crystal, space group, system, experiment, functional, remark, result
IrTaZn₂, F-43m, -, -, HSEsol, -, computed widest gap in the density of states around EF 0.452 eV; computed gap between the highest occupied and lowest unoccupied levels 0.452 eV
HNbS₂, -, two-dimensional structure, -, HSEsol, -, computed widest gap in the density of states around EF 3.152 eV; computed gap between the highest occupied and lowest unoccupied levels 3.152 eV
AgSnAsTe3, P21/m, "Si substituting for As, 12.5% Si", -, HSE06, -, computed widest gap in the density of states around EF 0.367 eV; computed gap between the highest occupied and lowest unoccupied levels 0.000 eV
CuMg₂O₆Te, P1, "neutral oxygen vacancy (V_O) (site 1 of 6), 30-atom simulation cell", -, PBEsol, -, computed widest gap in the density of states around EF 0.973 eV; computed gap between the highest occupied and lowest unoccupied levels 0.145 eV
CdZnGeO4, Cmcm, "neutral Zn vacancy, 28-atom cell", -, r2SCAN0, doubtful, computed widest gap in the density of states around EF 2.623 eV
ZrGeO4, C2/c, -, -, HSE06, -, computed widest gap in the density of states around EF 5.769 eV; computed gap between the highest occupied and lowest unoccupied levels 5.769 eV
O₁₀Sr₄Ti₃, I4/mmm, "indium-on-strontium substitution (In_Sr) (9-fold site), 25% In-doped", "O10Sr4Ti3 (I4/mmm): band gap = 3.39 eV (film, 49.3 nm, in the basal plane, ellipsometry and reflectivity)", HSE06, -, computed widest gap in the density of states around EF 1.769 eV; computed gap between the highest occupied and lowest unoccupied levels 0.000 eV
argyrodite BrLi₆O₅P, -, -, -, AM05, -, computed widest gap in the density of states around EF 5.461 eV; computed gap between the highest occupied and lowest unoccupied levels 5.461 eV
AgCu₂PS₄, Pmn2₁, "hafnium-on-copper substitution (Hf_Cu), 25% Hf-doped", -, TASK, -, computed widest gap in the density of states around EF 1.185 eV; computed gap between the highest occupied and lowest unoccupied levels 0.000 eV
Hg₂Mg₃Te₆Zn, P3m1, "neutral magnesium vacancy (V_Mg) (site 3 of 3), 36-atom simulation cell", -, r2SCAN50, "doubtful: the moment doesn't fit the electron count, so bands are partly filled on this k-mesh", computed widest gap in the density of states around EF 1.253 eV; computed gap between the highest occupied and lowest unoccupied levels 0.000 eV; net μ_spin per cell 1 μB; largest local magnetic moment (spin contribution) 0.595 μB
CuK₆O₈Si₂, P-1, -, -, ωB97X, -, computed widest gap in the density of states around EF 8.627 eV; computed gap between the highest occupied and lowest unoccupied levels 8.627 eV; largest local magnetic moment (spin contribution) 0.659 μB
S₄Se₆Sn₅, P3m1, -, "SnS0.8Se1.2 (alloy, P-3m1): band gap = 1.53 eV (300 K, piezoreflectance)", DSH, -, computed widest gap in the density of states around EF 1.678 eV; computed gap between the highest occupied and lowest unoccupied levels 1.678 eV
GaO₂Tl, Ima2, "neutral argon interstitial defect (Arᵢ), 32-atom simulation cell", -, r2SCAN, -, computed widest gap in the density of states around EF 2.220 eV; computed gap between the highest occupied and lowest unoccupied levels 2.220 eV
BaO₇P₂Zn, P-1, "mercury-on-zinc substitution (Hg_Zn), site fraction 1/4", -, r2SCAN, doubtful: the cell isn't fully relaxed, computed widest gap in the density of states around EF 3.949 eV; computed gap between the highest occupied and lowest unoccupied levels 3.949 eV
RbCO2, Pbam, "F substituting for O (site 1 of 2), 1 in 16", -, HSE12s, -, computed widest gap in the density of states around EF 2.776 eV; computed gap between the highest occupied and lowest unoccupied levels 2.159 eV; net μ_spin per cell 1 μB; largest local magnetic moment (spin contribution) 0.243 μB
stishovite (O₂Si), -, "lead-on-silicon substitution (Pb_Si), site fraction 1/16", "undoped O2Si (P42/mnm): optical gap = 8.75 eV (single crystal, 290 K, optical absorption threshold)", HSE06, -, computed widest gap in the density of states around EF 5.537 eV; computed gap between the highest occupied and lowest unoccupied levels 5.537 eV
Si₄Sn, Cm, "neutral silicon self-interstitial (Siᵢ), 30-atom simulation cell", -, HISS, -, computed widest gap in the density of states around EF 0.311 eV; computed gap between the highest occupied and lowest unoccupied levels 0.311 eV
Hf₂O₈TiV, Pmmm, "neutral vanadium on the hafnium site (site 2 of 2), 36-atom simulation cell", -, HSE06, doubtful, computed widest gap in the density of states around EF 1.958 eV
Al₂SSi, I-42d, -, -, HSE06, -, computed widest gap in the density of states around EF 1.785 eV; computed gap between the highest occupied and lowest unoccupied levels 1.785 eV
CdS₆Zn₅, R3, "tellurium-on-sulfur substitution (Te_S) (site 4 of 4), site fraction 1/12", -, PBEsol, -, computed widest gap in the density of states around EF 1.632 eV; computed gap between the highest occupied and lowest unoccupied levels 1.632 eV
Cs₂S₂Se, Cmc2₁, -, -, HSE06, -, computed widest gap in the density of states around EF 2.193 eV; computed gap between the highest occupied and lowest unoccupied levels 2.193 eV
MnI4, P-1, "neutral I vacancy (1-fold site), 30-atom cell", -, HISS, "doubtful: the k-mesh, or the interpolation on it, may be too coarse", computed widest gap in the density of states around EF 0.259 eV; computed gap between the highest occupied and lowest unoccupied levels 0.259 eV
cubic S₂Ti, Fd-3m, -, "S2Ti (CdI2 type, P-3m1): band gap = 0.3 eV (single crystal)", GFN1-xTB (tight binding), -, computed widest gap in the density of states around EF 0.274 eV; computed gap between the highest occupied and lowest unoccupied levels 0.274 eV
MgZn6Se5Te2, R3m, -, -, HSE06, -, computed widest gap in the density of states around EF 1.232 eV; computed gap between the highest occupied and lowest unoccupied levels 1.232 eV